Relaxed structures from a DFT study of interstitial Mn in WO3 (P21/c)

They can include metastable forms and reference structures, such as a clean host or a free molecule. Learned potentials proposed many of the starting structures, and made any amorphous part.

A periodic cell (MnO48W16, charge +2, atomic moments summing to 4.8 μB), relaxed in r2SCAN with forces of up to 0.24 eV/Å left:
65
Lattice="0 -10.3897 0 10.5708 0 0.0118 5.0934 -5.1948 7.7434" pbc="T T T"
O 3.96 -6.881 0.065
O 9.237 -6.875 0.086
O 4.02 -1.659 0.072
O 9.239 -1.65 0.059
W 6.534 -9.168 1.649
O 2.395 -10.552 1.725
O 7.721 -10.549 1.708
O 5.044 -10.192 1.667
O 10.318 -10.18 1.677
W 1.127 -9.02 1.683
O 2.42 -5.388 1.675
O 7.696 -5.334 1.728
O 5.001 -4.999 1.702
O 10.301 -4.994 1.708
W 1.243 -4.021 1.671
W 6.438 -3.908 1.687
W 3.746 -11.677 2.139
W 9.241 -11.795 2.212
O 2.761 -7.998 2.213
O 10.709 -7.541 2.195
W 3.925 -6.612 2.242
W 9.074 -6.498 2.249
O 2.784 -2.802 2.183
O 8.057 -2.777 2.224
O 10.774 -2.378 2.209
O 8.027 -7.962 2.279
O 5.46 -7.597 2.256
O 5.529 -2.338 2.297
O 11.769 -9.452 3.844
O 11.791 -4.233 3.831
O 3.945 -11.341 3.881
O 9.115 -11.343 3.915
O 6.504 -9.606 3.937
O 3.825 -6.164 3.937
O 6.513 -4.295 3.869
Mn 6.287 -11.742 4.044
O 9.15 -6.13 3.96
O 10.169 -13.216 5.543
O 4.983 -13.147 5.508
O 12.885 -12.787 5.541
O 7.529 -12.745 5.481
O 4.904 -7.983 5.54
W 11.703 -3.772 5.526
W 11.771 -9.206 5.572
W 6.426 -8.93 5.628
O 10.211 -8.034 5.585
O 7.592 -7.569 5.559
O 12.845 -7.632 5.606
W 6.499 -4.078 5.614
O 10.607 -10.635 6.044
O 13.248 -10.244 6.049
O 5.3 -5.404 6.048
W 14.465 -11.728 6.125
W 9.019 -11.647 6.111
O 5.346 -10.612 6.08
O 7.951 -10.197 6.142
W 9.262 -6.533 6.085
W 14.236 -6.465 6.092
O 10.656 -5.402 6.085
O 7.993 -5.018 6.089
O 13.203 -5 6.116
O 6.386 -13.931 7.701
O 11.685 -13.914 7.705
O 6.369 -8.77 7.69
O 11.632 -8.774 7.715

A periodic cell (MnO48W16, charge +3, atomic moments summing to 3.9 μB), relaxed in r2SCAN with forces of up to 0.24 eV/Å left:
65
Lattice="0 -10.3897 0 10.5708 0 0.0118 5.0934 -5.1948 7.7434" pbc="T T T"
O 3.987 -1.655 0.043
O 9.328 -6.746 0.117
O 9.339 -1.732 0.055
O 2.443 -10.581 1.609
O 7.659 -10.582 1.575
O 2.385 -5.397 1.559
O 7.64 -5.424 1.599
W 1.392 -3.893 1.597
W 6.643 -3.938 1.638
O 5.002 -10.154 1.685
O 10.366 -10.236 1.716
W 1.43 -9.103 1.657
W 6.475 -9.089 1.651
O 4.994 -4.941 1.69
O 10.248 -4.862 1.809
W 9.176 -11.538 2.119
O 2.807 -7.944 2.092
W 9.225 -6.627 2.111
W 3.989 -11.728 2.216
O 8.06 -7.998 2.217
O 5.464 -7.563 2.203
O 10.716 -7.593 2.248
W 3.992 -6.432 2.165
O 8.103 -2.866 2.243
O 2.757 -2.772 2.156
O 5.446 -2.368 2.212
O 10.63 -2.526 2.412
Mn 9.715 -3.917 3.428
O 9.053 -11.272 3.841
O 6.565 -9.501 3.77
O 11.845 -9.398 3.797
O 9.15 -5.799 3.803
O 6.475 -4.243 3.816
O 3.833 -11.354 3.918
O 3.858 -6.148 3.875
O 11.879 -4.326 3.858
O 10.081 -13.336 5.206
O 7.665 -7.645 5.443
O 7.566 -12.826 5.53
W 6.629 -9.117 5.477
W 11.704 -8.981 5.498
O 4.99 -8.061 5.51
O 10.208 -7.957 5.466
W 6.383 -3.804 5.516
O 4.855 -13.203 5.557
O 12.865 -12.799 5.619
O 12.909 -7.616 5.559
W 11.948 -3.957 5.603
O 10.642 -10.632 5.948
W 9.215 -11.75 5.985
O 5.347 -10.589 6.014
O 7.974 -10.296 6.035
O 5.318 -5.424 6.049
W 14.411 -11.56 6.093
O 13.224 -10.216 6.079
W 14.546 -6.626 6.069
W 9.105 -6.386 6.103
O 10.607 -5.37 6.088
O 13.271 -5.067 6.08
O 7.889 -5.05 6.079
O 6.416 -8.707 7.65
O 6.357 -13.932 7.702
O 11.62 -13.909 7.681
O 9.202 -12.095 7.699
O 11.666 -8.729 7.678

A periodic cell (MnO48W16, charge +2, atomic moments summing to 4.8 μB), relaxed in r2SCAN with forces of up to 0.25 eV/Å left:
65
Lattice="0 -10.3897 0 10.5708 0 0.0118 5.0934 -5.1948 7.7434" pbc="T T T"
O 3.962 -1.657 0.034
O 9.29 -1.677 0.03
O 9.287 -6.798 0.062
O 2.429 -10.577 1.622
O 7.671 -10.605 1.605
W 6.486 -9.179 1.638
W 1.416 -9.098 1.645
O 2.422 -5.379 1.629
O 7.68 -5.398 1.608
W 1.287 -3.968 1.606
W 6.634 -3.929 1.634
O 4.996 -10.183 1.661
O 10.347 -10.169 1.682
O 5.038 -4.954 1.68
O 10.285 -4.937 1.712
W 9.27 -11.577 2.135
O 2.814 -7.95 2.121
W 9.214 -6.644 2.122
W 3.935 -11.801 2.212
O 8.069 -8.021 2.187
O 5.479 -7.582 2.186
O 10.741 -7.582 2.2
W 4.018 -6.471 2.171
O 2.753 -2.797 2.19
O 5.459 -2.37 2.192
O 8.114 -2.852 2.266
O 10.675 -2.433 2.251
Mn 9.434 -3.867 3.634
O 6.538 -9.483 3.78
O 11.826 -9.406 3.796
O 9.146 -5.985 3.821
O 6.511 -4.244 3.821
O 3.85 -11.361 3.909
O 9.141 -11.272 3.856
O 3.908 -6.148 3.883
O 11.746 -4.269 3.854
O 10.13 -13.257 5.39
O 4.872 -13.215 5.534
O 7.588 -12.804 5.508
W 6.589 -9.099 5.488
W 11.729 -8.973 5.495
O 4.962 -8.05 5.53
O 10.2 -7.991 5.488
O 7.632 -7.628 5.468
O 12.898 -7.589 5.522
W 6.409 -3.786 5.521
O 12.866 -12.787 5.566
W 11.91 -3.917 5.593
W 9.227 -11.691 6.036
O 5.356 -10.601 6.021
O 10.663 -10.599 6.019
O 7.971 -10.264 6.019
O 7.934 -5.032 6.042
O 13.266 -5.044 6.012
W 14.407 -11.566 6.073
O 13.244 -10.195 6.067
W 14.538 -6.573 6.051
W 9.112 -6.41 6.085
O 5.345 -5.413 6.063
O 10.615 -5.395 6.068
O 6.413 -13.927 7.677
O 11.645 -13.948 7.668
O 9.156 -12.053 7.745
O 6.424 -8.75 7.653
O 11.709 -8.704 7.679

A periodic cell (MnO48W16, charge +3, atomic moments summing to 3.8 μB), relaxed in r2SCAN with forces of up to 0.14 eV/Å left:
65
Lattice="0 -10.3897 0 10.5708 0 0.0118 5.0934 -5.1948 7.7434" pbc="T T T"
O 9.215 -6.768 0.042
O 3.811 -6.693 0.032
O 3.855 -1.597 0.03
O 9.143 -1.536 0.039
O 5.016 -4.972 1.569
O 10.306 -4.956 1.611
W 1.136 -3.881 1.596
W 6.408 -3.838 1.645
O 5.017 -10.166 1.653
O 10.246 -10.153 1.67
W 6.555 -9.259 1.702
W 1.092 -9.041 1.66
O 7.677 -10.659 1.755
O 2.364 -10.585 1.773
O 7.678 -5.364 1.781
O 5.534 -7.571 2.035
W 3.994 -6.692 1.97
O 2.397 -5.323 2.011
O 2.835 -8.027 2.13
O 10.763 -7.506 2.082
O 5.453 -2.331 2.055
O 10.811 -2.305 2.072
W 9.19 -11.779 2.214
W 3.749 -11.688 2.184
O 8.085 -8.038 2.198
W 9.039 -6.508 2.183
O 8.128 -2.817 2.197
O 2.797 -2.866 2.309
O 6.42 -9.378 3.774
O 11.725 -9.346 3.814
O 4.049 -6.161 3.798
Mn 2.793 -4.798 3.783
O 6.413 -4.148 3.807
O 3.906 -11.375 3.9
O 9.2 -11.388 3.936
O 9.213 -6.194 3.901
O 11.625 -4.103 3.897
O 7.513 -12.694 5.531
W 6.423 -8.955 5.487
W 11.879 -9.033 5.537
O 7.507 -7.536 5.489
O 12.849 -7.512 5.487
W 6.576 -3.845 5.531
O 4.835 -13.244 5.606
O 12.763 -12.716 5.62
O 4.82 -8.024 5.598
W 11.591 -14.065 5.736
O 10.045 -13.199 5.691
O 10.171 -8.021 5.653
O 13.317 -4.923 5.668
O 13.251 -10.179 5.942
O 7.947 -10.079 5.95
O 7.965 -4.975 5.92
W 9.061 -11.479 6.011
O 5.367 -10.583 6.048
W 14.514 -11.695 6.063
O 10.599 -10.589 6.053
W 9.212 -6.511 6.057
W 14.47 -6.449 6.082
O 5.343 -5.409 6.08
O 10.634 -5.39 6.127
O 6.475 -8.784 7.641
O 6.412 -13.984 7.679
O 11.796 -14.048 7.692
O 11.759 -8.759 7.67

A periodic cell (MnO48W16, charge +2, atomic moments summing to 4.8 μB), relaxed in r2SCAN with forces of up to 0.24 eV/Å left:
65
Lattice="0 -10.3897 0 10.5708 0 0.0118 5.0934 -5.1948 7.7434" pbc="T T T"
O 3.966 -6.793 0.039
O 9.281 -1.656 0.049
O 9.321 -6.815 0.058
O 3.965 -1.634 0.05
W 1.189 -9.096 1.642
O 5.047 -4.953 1.628
W 1.253 -3.941 1.619
O 7.728 -10.597 1.658
O 2.431 -10.515 1.707
O 5.043 -10.161 1.679
O 10.305 -10.154 1.666
W 6.574 -9.216 1.661
O 2.396 -5.374 1.748
O 7.699 -5.36 1.727
O 10.324 -4.951 1.68
W 6.47 -3.826 1.664
W 4.031 -6.582 2.131
O 5.471 -2.331 2.138
W 9.244 -11.786 2.215
W 3.833 -11.694 2.194
O 2.817 -7.951 2.198
O 8.125 -8.008 2.164
O 5.548 -7.541 2.174
W 9.078 -6.483 2.157
O 2.787 -2.773 2.207
O 8.107 -2.798 2.205
O 10.801 -2.358 2.219
O 10.864 -7.49 2.268
Mn 12.045 -6.458 3.715
O 11.798 -9.46 3.837
O 6.516 -9.405 3.789
O 6.506 -4.218 3.805
O 3.896 -11.351 3.912
O 9.176 -11.338 3.912
O 9.216 -6.166 3.891
O 3.838 -6.131 3.854
O 11.795 -4.361 3.911
O 12.817 -7.523 5.41
O 7.605 -12.783 5.531
W 6.429 -8.952 5.49
O 4.873 -8.012 5.507
O 7.584 -7.574 5.519
W 6.603 -3.913 5.527
W 11.728 -14.126 5.619
O 4.938 -13.229 5.585
O 10.195 -13.181 5.551
O 12.884 -12.756 5.553
W 11.87 -9.163 5.565
O 10.232 -8.018 5.574
O 5.384 -10.586 6.04
O 7.947 -10.178 6.04
O 13.291 -10.195 6.03
O 5.353 -5.406 6.041
O 7.974 -5.037 5.994
W 3.999 -11.733 6.054
W 9.081 -11.567 6.063
O 10.634 -10.586 6.061
W 9.236 -6.54 6.074
W 14.418 -6.392 6.099
O 10.643 -5.406 6.079
O 13.243 -5.012 6.09
O 11.701 -13.957 7.684
O 6.406 -13.942 7.677
O 6.423 -8.741 7.663
O 11.746 -8.725 7.689

A periodic cell (MnO48W16, charge +2, atomic moments summing to 4.8 μB), relaxed in r2SCAN with forces of up to 0.25 eV/Å left:
65
Lattice="0 -10.3897 0 10.5708 0 0.0118 5.0934 -5.1948 7.7434" pbc="T T T"
O 6.616 -8.701 0.044
O 3.952 -6.812 0.078
O 9.244 -1.655 0.051
O 3.937 -1.612 0.101
Mn 8.908 -9.095 0.192
O 10.228 -10.069 1.587
O 2.373 -10.589 1.726
O 7.711 -10.497 1.674
O 4.961 -10.157 1.716
W 1.302 -9.156 1.69
O 7.71 -5.372 1.663
O 2.37 -5.331 1.717
O 5.007 -4.978 1.705
O 10.265 -4.955 1.669
W 6.536 -3.999 1.671
W 1.121 -3.839 1.674
W 6.349 -9.033 1.782
W 3.92 -11.822 2.23
W 9.079 -11.694 2.222
O 2.767 -7.967 2.232
O 8.088 -7.982 2.181
O 5.41 -7.526 2.234
O 10.751 -7.521 2.196
W 3.762 -6.432 2.225
O 2.759 -2.805 2.241
O 8.037 -2.764 2.234
O 5.457 -2.369 2.21
O 10.725 -2.308 2.164
W 9.225 -6.549 2.263
O 6.494 -9.435 3.846
O 11.727 -9.402 3.848
O 11.749 -4.269 3.849
O 6.494 -4.235 3.828
O 3.874 -11.362 3.949
O 9.147 -11.324 3.927
O 3.795 -6.09 3.945
O 9.146 -6.136 3.957
O 7.582 -12.788 5.546
O 12.838 -12.783 5.514
W 11.78 -3.859 5.547
W 6.431 -3.793 5.526
O 4.881 -13.23 5.567
O 10.19 -13.232 5.628
W 6.57 -9.068 5.573
W 11.674 -8.964 5.554
O 4.907 -8.021 5.581
O 10.14 -8.007 5.589
O 7.576 -7.588 5.556
O 12.828 -7.556 5.563
W 14.377 -11.553 6.033
W 9.18 -11.697 6.104
O 5.314 -10.582 6.1
O 10.609 -10.592 6.083
O 7.936 -10.228 6.058
O 13.209 -10.192 6.102
W 14.481 -6.55 6.068
W 9.106 -6.375 6.137
O 5.321 -5.398 6.087
O 10.631 -5.405 6.117
O 7.932 -5.008 6.095
O 13.27 -4.921 6.218
O 6.425 -13.935 7.723
O 14.308 -12.2 7.735
O 11.664 -8.755 7.713
O 6.381 -8.725 7.703

A periodic cell (MnO48W16, charge +2, atomic moments summing to 4.8 μB), relaxed in r2SCAN with forces of up to 0.27 eV/Å left:
65
Lattice="0 -10.3897 0 10.5708 0 0.0118 5.0934 -5.1948 7.7434" pbc="T T T"
O 4.046 -6.868 0.005
O 3.946 -1.653 0.037
O 9.275 -1.676 0.025
O 9.269 -6.796 0.061
O 2.442 -10.563 1.649
O 7.683 -10.592 1.611
O 5.007 -10.183 1.643
W 6.495 -9.182 1.633
W 1.348 -9.137 1.639
O 2.438 -5.366 1.632
O 7.702 -5.378 1.63
W 1.295 -3.969 1.605
W 6.579 -3.953 1.63
O 10.339 -10.173 1.656
O 5.042 -4.97 1.654
O 10.298 -4.925 1.699
W 9.248 -11.636 2.149
O 2.8 -7.953 2.146
W 9.209 -6.637 2.117
W 3.939 -11.796 2.214
O 8.078 -8.016 2.201
O 5.489 -7.58 2.181
O 10.75 -7.57 2.177
W 3.984 -6.535 2.178
O 2.768 -2.789 2.21
O 5.478 -2.362 2.175
O 10.708 -2.404 2.23
O 8.129 -2.841 2.28
Mn 9.409 -3.893 3.664
O 6.525 -9.482 3.782
O 11.8 -9.408 3.798
O 9.164 -5.982 3.821
O 6.5 -4.24 3.816
O 3.881 -11.353 3.911
O 9.16 -11.272 3.859
O 3.915 -6.155 3.883
O 11.734 -4.264 3.851
O 10.13 -13.258 5.396
O 4.876 -13.21 5.544
O 7.591 -12.805 5.494
O 12.872 -12.784 5.547
W 6.587 -9.089 5.487
W 11.729 -8.973 5.498
O 4.962 -8.047 5.536
O 10.198 -7.988 5.503
O 7.636 -7.627 5.455
O 12.897 -7.592 5.511
W 6.411 -3.786 5.52
W 11.909 -3.905 5.589
W 9.223 -11.686 6.043
O 5.357 -10.595 6.041
O 10.662 -10.601 6.033
O 7.971 -10.265 6.017
W 14.533 -6.565 6.049
O 7.936 -5.031 6.023
O 13.263 -5.041 6.001
W 14.413 -11.561 6.072
O 13.243 -10.195 6.054
W 9.119 -6.409 6.088
O 5.342 -5.408 6.066
O 10.615 -5.39 6.082
O 6.422 -13.936 7.675
O 11.664 -13.936 7.666
O 6.445 -8.742 7.652
O 11.711 -8.715 7.676

A periodic cell (MnO120W40, charge +3, atomic moments summing to 3.9 μB), relaxed in r2SCAN:
161
Lattice="5.0934 -10.3897 7.7434 -10.3788 -5.1948 -7.7494 5.4774 -10.3897 -7.7316" pbc="T T T"
W -3.597 -14.408 -13.829
O -3.635 -14.595 -11.657
O -0.99 -16.58 -11.568
O -6.241 -11.357 -11.567
W 1.601 -14.231 -9.952
O 0.028 -18.42 -9.929
O -2.55 -18.029 -9.945
W -3.696 -14.195 -9.949
O -5.23 -13.205 -9.925
O 0.081 -13.204 -9.899
O -2.52 -12.815 -9.883
W -0.984 -22.063 -9.402
O -2.191 -20.641 -9.444
W -1.028 -16.806 -9.402
O -4.805 -15.805 -9.444
O 0.49 -15.811 -9.429
O -2.212 -15.431 -9.43
W -6.284 -11.589 -9.395
W -0.999 -11.608 -9.387
O -4.762 -10.599 -9.413
O -7.459 -10.217 -9.436
O -2.165 -10.229 -9.409
O 1.545 -19.128 -7.787
O -3.733 -13.961 -7.772
O 1.537 -13.966 -7.783
O -3.714 -8.729 -7.791
O -1.064 -22.429 -7.691
O -1.083 -17.213 -7.693
O -6.347 -12.018 -7.696
O 4.221 -12.018 -7.695
O -6.357 -6.833 -7.7
O -1.014 -11.971 -7.628
O 2.637 -20.959 -6.057
W 1.541 -19.465 -6.076
O 2.651 -15.8 -6.109
O 5.237 -15.375 -6.079
W -3.841 -14.394 -6.074
W 1.525 -14.398 -6.085
O -2.657 -10.608 -6.127
O 2.63 -10.575 -6.119
O -5.322 -10.178 -6.07
W -3.782 -9.191 -6.098
W 1.653 -9.07 -6.101
O -7.924 -5.399 -6.068
O -5.344 -4.982 -6.064
O -0.019 -20.542 -6.04
O -2.634 -15.759 -6.05
O -0.036 -15.371 -6.038
O 5.234 -10.175 -6.042
O -0.079 -10.045 -5.901
O 0.417 -23.169 -5.551
O -2.284 -18.362 -5.587
O 3.022 -18.366 -5.587
O 0.402 -17.967 -5.554
O 2.995 -13.177 -5.576
O -4.869 -12.789 -5.552
O 5.684 -12.793 -5.553
W -1.121 -11.814 -5.604
O -7.567 -7.999 -5.578
O 3.005 -7.931 -5.586
O -4.86 -7.576 -5.556
W -1.249 -6.411 -5.598
O 3.003 -23.562 -5.544
W -1.004 -22.065 -5.539
W -1.121 -16.93 -5.542
W 4.23 -16.94 -5.549
O -2.266 -13.165 -5.47
O 0.398 -12.764 -5.514
W -6.395 -11.783 -5.546
W 4.177 -11.791 -5.545
W -6.392 -6.612 -5.536
O -2.221 -8.07 -5.448
O 0.308 -7.711 -5.319
Mn -0.603 -9.109 -4.302
O 1.466 -19.819 -3.915
O 6.741 -14.653 -3.929
O -3.844 -14.64 -3.933
O 1.472 -14.621 -3.933
O -1.175 -11.005 -3.904
O -3.858 -9.474 -3.933
O 1.534 -9.509 -3.875
O -1.275 -6.069 -3.884
O -3.845 -4.23 -3.936
O 4.089 -21.756 -3.803
O -1.189 -16.567 -3.832
O 4.111 -16.55 -3.849
O -6.458 -11.379 -3.84
O 4.089 -11.385 -3.836
O -0.242 -8.151 -2.527
O -0.142 -13.161 -2.271
O -2.716 -12.812 -2.257
O -2.757 -7.643 -2.257
W 1.404 -19.397 -2.212
W 6.677 -19.395 -2.249
O -0.116 -18.395 -2.193
O 5.161 -18.398 -2.216
O -2.726 -18.023 -2.195
O 2.574 -18.014 -2.209
O 7.848 -18.021 -2.199
W 6.761 -14.286 -2.218
W -3.856 -14.227 -2.227
W 1.365 -14.198 -2.233
O -5.405 -13.218 -2.186
O 5.161 -13.247 -2.183
O 2.544 -12.817 -2.178
W -3.924 -9.023 -2.236
O 2.534 -7.598 -2.169
W 1.388 -3.833 -2.237
O -0.124 -2.832 -2.203
O -2.708 -2.464 -2.189
W 1.555 -9.097 -2.129
O 0.328 -5.478 -1.774
O 5.599 -20.993 -1.698
O 8.177 -20.621 -1.687
W -1.218 -16.826 -1.665
W 4.056 -16.804 -1.654
O -4.984 -15.804 -1.721
O 0.283 -15.783 -1.709
O 5.577 -15.81 -1.683
O -2.387 -15.42 -1.692
O 2.886 -15.422 -1.671
W 4.164 -11.744 -1.688
O -4.994 -10.613 -1.672
O 0.28 -10.601 -1.661
O -2.416 -10.225 -1.67
O 2.919 -10.235 -1.683
W -1.195 -6.477 -1.733
O -2.374 -5.092 -1.689
W -1.23 -11.601 -1.646
O 6.619 -19.103 -0.057
O -3.92 -13.973 -0.056
O 1.285 -13.94 -0.059
O 1.29 -8.748 -0.082
O 1.346 -3.599 -0.071
O 6.64 -13.983 -0.047
O 4.037 -12.061 0.029
O -1.289 -12.04 0.045
O -1.199 -6.912 -0.031
O 4.015 -17.256 0.054
O 2.394 -15.797 1.642
O 2.452 -10.593 1.619
W 1.305 -9.203 1.641
W 1.32 -3.99 1.634
O 7.781 -15.772 1.664
O 5.108 -15.469 1.682
W 6.652 -14.371 1.661
W 1.179 -14.269 1.657
O -0.233 -10.178 1.691
O 5.044 -10.209 1.665
O 2.451 -5.393 1.666
O 2.816 -7.986 2.147
O 2.801 -13.216 2.151
O 5.477 -12.824 2.171
O 0.196 -12.748 2.17
W 3.966 -11.825 2.191
W -1.394 -11.728 2.214
O 0.226 -7.588 2.188
O 6.562 -14.624 3.797
O 1.274 -9.434 3.78
O 3.892 -11.396 3.889
W 3.877 -11.609 6.071

A periodic cell (MnO120W40, charge +5, atomic moments summing to 2.1 μB), relaxed in r2SCAN with forces of up to 0.22 eV/Å left:
161
Lattice="5.0934 -10.3897 7.7434 -10.3788 -5.1948 -7.7494 5.4774 -10.3897 -7.7316" pbc="T T T"
W -3.635 -14.403 -13.827
O -3.704 -14.656 -11.655
O -1.024 -16.556 -11.58
O -6.294 -11.364 -11.579
O -2.469 -18.1 -10.005
W -3.708 -14.22 -9.96
O 0.118 -18.349 -9.926
O -5.214 -13.175 -9.932
O 0.081 -13.172 -9.918
O -2.528 -12.852 -9.946
W 1.549 -14.21 -9.828
O -7.54 -10.263 -9.475
W -1.031 -22.017 -9.395
O -2.24 -20.666 -9.432
W -1.08 -16.846 -9.408
O 0.417 -15.768 -9.438
O -2.286 -15.478 -9.426
W -6.297 -11.628 -9.416
W -1.074 -11.574 -9.397
O -4.829 -10.558 -9.438
O -2.236 -10.191 -9.429
O -4.882 -15.783 -9.35
O 1.511 -19.125 -7.781
O 1.529 -13.99 -7.775
O -3.754 -13.942 -7.796
O -3.762 -8.761 -7.793
O -1.086 -22.411 -7.688
O -1.132 -17.221 -7.699
O 4.204 -12.067 -7.66
O -6.379 -12.02 -7.713
O -1.108 -11.997 -7.696
O -6.446 -6.863 -7.677
O -0.094 -20.528 -6.052
W 1.333 -19.404 -6.065
O 5.199 -15.41 -6.096
W -3.793 -14.241 -6.079
O 2.63 -10.575 -6.052
O -5.34 -10.205 -6.077
W -3.842 -9.193 -6.089
W 1.495 -9.162 -6.077
O -7.962 -5.411 -6.072
O -5.386 -4.978 -6.075
O 2.538 -20.948 -6.006
O -2.695 -15.768 -6.042
O 2.615 -15.786 -6.035
O -0.077 -15.35 -6.027
W 1.48 -14.399 -6.043
O -2.636 -10.546 -6.031
O -0.055 -10.165 -6.016
O 5.214 -10.201 -6.047
O 0.383 -23.168 -5.552
O 2.979 -18.383 -5.551
O 0.357 -17.898 -5.581
O -2.309 -13.164 -5.588
O -4.929 -12.79 -5.583
W -6.496 -11.776 -5.551
O 2.982 -7.971 -5.554
O -4.939 -7.6 -5.569
O 0.401 -7.53 -5.565
W -1.14 -6.571 -5.562
O 2.971 -23.582 -5.521
W -1.126 -22.174 -5.536
W 3.908 -22.032 -5.538
O -2.295 -18.374 -5.549
W 4.162 -17.009 -5.503
W -1.243 -16.867 -5.52
O 2.956 -13.166 -5.5
O 0.377 -12.793 -5.539
O 5.639 -12.811 -5.526
W 4.138 -11.786 -5.505
W -1.091 -11.729 -5.516
O -7.632 -8.038 -5.511
O -2.336 -7.894 -5.546
W -6.492 -6.661 -5.529
O 6.707 -14.722 -3.959
O 1.416 -19.742 -3.905
O -3.878 -14.628 -3.929
O 1.459 -9.451 -3.903
O -3.865 -9.431 -3.939
O -1.185 -6.086 -3.878
O -3.839 -4.253 -3.929
O 4.023 -21.724 -3.817
O -1.214 -16.525 -3.81
O 4.065 -16.538 -3.802
O 1.445 -14.729 -3.842
O -6.507 -11.372 -3.848
O -1.172 -11.408 -3.799
O 4.091 -11.347 -3.784
W 6.673 -14.267 -2.274
O 5.22 -13.175 -2.297
O 2.578 -12.868 -2.29
W 1.42 -3.861 -2.264
W 6.78 -19.507 -2.203
W 1.358 -19.359 -2.195
O -0.161 -18.37 -2.183
O 5.185 -18.397 -2.191
O 7.863 -18.064 -2.189
O -2.732 -18.044 -2.245
O 2.511 -17.909 -2.157
W 1.418 -14.27 -2.151
W -3.898 -14.214 -2.225
O -5.402 -13.184 -2.194
O -2.688 -12.87 -2.204
W -3.887 -9.034 -2.238
W 1.388 -9.029 -2.204
O -0.094 -7.972 -2.215
O -2.665 -7.688 -2.231
O 2.595 -7.687 -2.176
O -0.134 -2.812 -2.196
O -0.063 -13.224 -2.062
O -2.727 -2.485 -2.15
O 5.537 -20.971 -1.684
O 8.161 -20.685 -1.684
W 4.151 -16.961 -1.675
O -5.016 -15.795 -1.676
O 5.56 -15.772 -1.672
O -2.42 -15.445 -1.675
W 4.046 -11.659 -1.73
O -5.024 -10.573 -1.697
O 0.247 -10.585 -1.664
O -2.435 -10.281 -1.677
W -1.225 -6.434 -1.659
O 0.247 -5.372 -1.68
O -2.465 -5.097 -1.69
W -1.236 -16.81 -1.625
O 0.303 -15.818 -1.58
W -1.227 -11.641 -1.625
O 2.837 -10.325 -1.592
O 3.023 -15.248 -1.277
O 6.696 -13.898 -0.081
O 3.971 -12.475 -0.058
O 1.329 -3.562 -0.066
O 6.626 -19.174 -0.044
O 4.071 -17.338 0.026
O -3.949 -13.971 -0.049
O 1.328 -8.793 -0.036
O -1.285 -6.852 0.041
O 1.53 -13.853 0.109
O -1.322 -12.02 0.09
Mn 3.29 -14.334 0.469
O 2.492 -15.691 1.447
O 4.881 -15.197 1.376
W 6.621 -14.327 1.608
O 2.433 -10.67 1.632
O 5.03 -10.197 1.641
O 2.415 -5.411 1.636
W 1.23 -4.015 1.621
O 7.664 -15.781 1.663
O -0.259 -10.205 1.69
W 1.275 -9.245 1.655
W 1.032 -14.252 1.98
O 2.949 -13.333 2.065
O 0.162 -12.729 2.22
O 5.522 -12.744 2.174
W 4.047 -11.683 2.195
O 2.791 -8.022 2.182
O 0.19 -7.625 2.219
O 6.455 -14.653 3.771
O 1.277 -9.487 3.818
O 3.865 -11.403 3.9
W 3.936 -11.701 6.11
